{"formula": "Zr2Mo2CN3", "sg": "Imm2", "xc": "PBEsol", "E_f [eV atom⁻¹]": -0.84}
{"formula": "CaAg2SnTe4", "sg": "I-42m", "xc": "PBEsol", "average electron effective mass [mₑ]": 0.11}
{"formula": "SnSi2O6", "sg": "C222", "case": "5 GPa", "xc": "rigid-ion Morse (force field)", "mean atomic volume [A^3/atom]": 16.1}
{"formula": "Ta2Nb4As3Bi3", "sg": "Cm", "case": "+1.5% biaxial strain in the (100) plane", "xc": "r2SCAN", "mean atomic volume [A^3/atom]": 20.5}
{"formula": "Ta2Ag9Ni", "sg": "P4/mmm", "xc": "HISS", "calculated band gap [eV]": 0.00}
{"formula": "FeCoPCl", "sg": "Pmm2", "xc": "r²SCAN+rVV10", "mean atomic volume [A^3/atom]": 16.0}
{"formula": "Hf2OsIn", "sg": "P4/mmm", "xc": "HSE06", "bulk modulus [GPa]": 130}
{"formula": "C6H6AlIO2", "sg": "P-1", "xc": "HSE06+D3", "remark": "doubtful", "directionally averaged hole effective mass (harmonic mean) [mₑ]": 3.899}
{"formula": "Ag3Rh3Ir6Al4", "sg": "Cm", "case": "4 GPa", "xc": "PET-OMAD-S (machine-learned potential)", "mean atomic volume [A^3/atom]": 14.1}
{"formula": "PtIn2GeO6", "sg": "R3", "case": "uniaxial [0001] strain of +2.4%", "xc": "r2SCAN", "elastic strain energy [meV atom⁻¹]": 2.595, "uniaxial normal stress (compression negative) [GPa]": 2.959}
{"formula": "CoCu3Al3", "sg": "R3m", "xc": "PET-OMat-S (machine-learned potential)", "mean atomic volume [A^3/atom]": 13.0}
{"formula": "VW3C2N2", "sg": "P3m1", "xc": "HSE06", "mean atomic volume [A^3/atom]": 9.8}
{"formula": "FeCdGa5", "sg": "Ama2", "xc": "r2SCAN", "density of electronic states g(E) within roughly 0.4 eV on either side of the Fermi level [states/eV per atom]": 0.356}
{"formula": "Pb3SnSe3Te", "sg": "Amm2", "xc": "GFN1-xTB (tight binding)", "softest optical mode frequency at q = 0 (negative if unstable) [cm⁻¹]": 21.72}
{"formula": "K2BaMnV2O8", "sg": "P-3m1", "case": "(11-20)-plane biaxial strain: -2%", "xc": "PBEsol", "calculated band gap [eV]": 1.12}
{"formula": "Hf4NbMoSe6Te6", "sg": "P1", "xc": "r²SCAN+rVV10", "magnetic moment [μB/atom]": 0.07}
{"formula": "W2VSe4Te2", "sg": "P3m1", "case": "(0001)-plane biaxial strain: -3%", "xc": "PBEsol+DMFT", "long-time d-shell moment in the paramagnet (maximum over sites) [Bohr magnetons]": 0.929, "maximum instantaneous local moment of a d shell [Bohr magnetons]": 2.107, "mass enhancement m*/m": 1.701}
{"formula": "Fe5Ge", "sg": "P-3m1", "case": "-0.5% biaxial strain in the (11-20) plane", "xc": "PBEsol", "lattice parameter a [angstrom]": 3.965, "cell length c [angstrom]": 4.853, "ρ [g cm⁻³]": 8.805, "average distance from each atom to its closest neighbor [angstrom]": 2.399, "shortest Fe–neighbor distance in the first coordination shell [angstrom]": 2.386, "maximum first-shell Fe–neighbour separation r_max [angstrom]": 2.859}
{"formula": "Nb2MoO8", "sg": "Cmm2", "case": "2.5 GPa", "xc": "DD-RSH-CAM", "calculated smallest valence-to-conduction band gap at the same k-point [eV]": 3.616}
{"formula": "Cu2AlBS4", "sg": "P1", "xc": "r2SCAN", "mean atomic volume [A^3/atom]": 16.3}
{"formula": "Cu", "sg": "Im-3m", "xc": "GFN1-xTB (tight binding)", "mean atomic volume [A^3/atom]": 14.1, "experiment": "Cu (Fm-3m): volume = 11.81 Å³/atom (diffraction)"}
{"formula": "MgZn3SeTe3", "sg": "P3m1", "xc": "PBEsol", "average electron effective mass [mₑ]": 0.11}
{"formula": "Cd4ZnS4Te", "sg": "Imm2", "xc": "PBEsol", "remark": "without LO-TO splitting", "ω_max(Γ) [cm⁻¹]": 284}
{"formula": "YB", "sg": "Cmcm", "xc": "LDA", "density of electronic states g(E) within roughly 0.2 eV on either side of the Fermi level [states/eV per atom]": 0.653, "average electron speed at the Fermi level [10⁵ m/s]": 4.001}
{"formula": "Hf3VC3N", "sg": "R3m", "xc": "HSE06", "calculated band gap [eV]": 0.00}
{"formula": "CoGaGe", "sg": "P4/nmm", "case": "-2.4% biaxial strain in the (001) plane", "xc": "LDA", "calculated band gap [eV]": 0.00}
{"formula": "LaY4", "sg": "Cmmm", "xc": "PET-OMat-S (machine-learned potential)", "Debye temperature (elastic) [K]": 192.0}
{"formula": "Ti2Ni4ZnAl", "sg": "P-3m1", "xc": "optB86b-vdW", "density of electronic states g(E) within roughly 0.2 eV on either side of the Fermi level [states/eV per atom]": 0.814}
{"formula": "Ti3NbMo4", "sg": "P4/mmm", "xc": "rSCAN", "density of electronic states g(E) within roughly 0.2 eV on either side of the Fermi level [states/eV per atom]": 1.367}
{"formula": "Al2Ti2O7", "sg": "C2/m", "xc": "LDA", "directionally averaged hole effective mass (harmonic mean) [mₑ]": 1.434}
{"formula": "CaZrO3", "sg": "P4/mbm", "xc": "TASK", "average electron effective mass [mₑ]": 0.58}
{"formula": "C7H4Cl2Se", "sg": "P21/m", "xc": "r²SCAN+D3(BJ)-ATM", "remark": "without LO-TO splitting", "ω_max(Γ) [cm⁻¹]": 3198}